Simulation summary

## K2Rb3AuO2Te [Pmm2]
r²SCAN+rVV10 results
theoretical bandgap energy: 1.26 eV

## MgZn2O3 [#164], neutral oxygen vacancy (next to 6 Zn), 24-atom supercell
HSE06@PBE results
theoretical largest eigenvalue gap in the neighborhood of the Fermi level: 2.148 eV
theoretical energy gap between occupied and unoccupied states: 2.148 eV
experiment: MgZn2O3 (alloy, P63mc): band gap 3.99 eV (film, optical transmission)

## Mg4IrRhSn2 [#187], neutral rhodium-on-iridium antisite, 32 atoms per supercell, pure elements as reference
PET-OMat-S (machine-learned potential) results
defect formation energy: -0.17 eV

## (110) CaY2Cu surface [#123], 4.9 Å thick layer
r²SCAN results
average nearest-neighbor distance: 2.950 Å
z_max − z_min of the slab's atomic positions: 2.623 Å
shortest interatomic contact: 2.726 Å

## Nb4CoAg2 [#65]
PET-OMat-S (machine-learned potential) results
formation energy from the elements: 0.25 eV per atom

## L12 titanium trialuminide [#221]
r²SCAN results
lattice constant a: 3.956 Å
experiment: a = 3.972 Å (metastable L1_2, AuCu3 type, made by splat cooling)

## Nb2Pd [#129], lithium incorporated on the palladium sublattice, site fraction 1/8
r²SCAN results
near-Fermi-level density of states (DOS, window half-width ≈ 0.4 eV): 0.790 states/eV per atom

## Zr2NiSi3 [#69], neutral zirconium vacancy (next to 2 Ni and 10 Si), 24 atoms per supercell, pure elements as reference
PET-OMat-S (machine-learned potential) results
defect formation energy: 3.64 eV

## YTiNO2 [#24], carbon incorporated on the nitrogen sublattice, site fraction 1/8
r²SCAN+D3(BJ)-ATM results
net spin magnetic moment per cell: 1 Bohr magnetons
maximum local spin moment: 0.403 Bohr magnetons

## BaAu3Si [#107], platinum incorporated on the gold sublattice (9-fold site), site fraction 1/15
PBEsol results
near-Fermi-level density of states (DOS, window half-width ≈ 0.4 eV): 0.416 states/eV per atom

## TiTa5Pt2 [P-4m2], neutral Ta-on-Ti antisite, 32-atom cell
HSE06 results
near-Fermi-level density of states (DOS, window half-width ≈ 0.4 eV): 0.656 states/eV per atom

## (11-20) NiAgCu2 surface [#166], 5.2 Å thick layer
PBEsol+DMFT results
largest long-lived d-shell local moment in the paramagnetic state: 0.531 Bohr magnetons
largest instantaneous d-shell magnetic moment: 1.001 Bohr magnetons
m*/m_band: 2.200

## YRh4Si2 [P42/mnm]
optPBE-vdW results
near-Fermi-level density of states (DOS, window half-width ≈ 0.4 eV): 0.654 states/eV per atom

## (001) cobalt diselenide surface [#227], 9.6 Å thick layer
HSE06 results
theoretical bandgap energy: 0.00 eV
experiment: bulk CoSe2 (Pa-3): band gap 0 eV (a metal, no gap)

## MgZnS2 [I-42d], (110) surface, 3.9 Å film
r²SCAN+D4 results
theoretical direct band gap: 3.619 eV

## ZnMnSiO5 [#2], tantalum incorporated on the manganese sublattice (site 1 of 2), site fraction 1/4
PBEsol results
remark: not the ground state
substitution energy E_sub: -3.97 eV

## Al2SnTe [I-42d]
PBEsol results
hole effective mass m_h* harmonically averaged over directions: 0.178 m_0
shear modulus (VRH average): 23.16 GPa
Young's modulus (Voigt–Reuss–Hill average): 59.41 GPa
elastic stiffness constant C11: 65.95 GPa
elastic stiffness constant C12: 36.45 GPa
elastic stiffness constant C13: 34.25 GPa

## Fe5Al8 [#217], palladium incorporated on the aluminum sublattice (12-fold site), site fraction 1/16
LDA results
near-Fermi-level density of states (DOS, window half-width ≈ 0.4 eV): 0.638 states/eV per atom
spin polarization near E_F: -27.07 %
maximum local spin moment: 1.818 Bohr magnetons

## (100) SnGeSi4 surface [#119], 8.0 Å thick hydrogen-passivated film
PBEsol results
γ (relative to bulk and molecular H2): 0.209 J m-2

## (001) ScPdGa surface [#62], 3.7 Å thick layer
HSE06 results
remark: doubtful
work function: 4.21 eV

## CaNb2Ir2 [#139]
HSE06 results
near-Fermi-level density of states (DOS, window half-width ≈ 0.4 eV): 0.395 states/eV per atom

## (0001) VPd3 surface [#194], 4.4 Å thick layer
PBEsol results
remark: doubtful
work function: 5.17 eV

## (110) Hf4RhIn surface [#123], 4.6 Å thick layer
r²SCAN results
E_surf: 1.77 J m-2

## V3O7 [Pmmn], neutral O vacancy (site 1 of 3), 40-atom cell, O-rich
HSE06+D3(BJ) results
remark: doubtful: it includes the strain energy of another functional's geometry
defect formation energy: 2.84 eV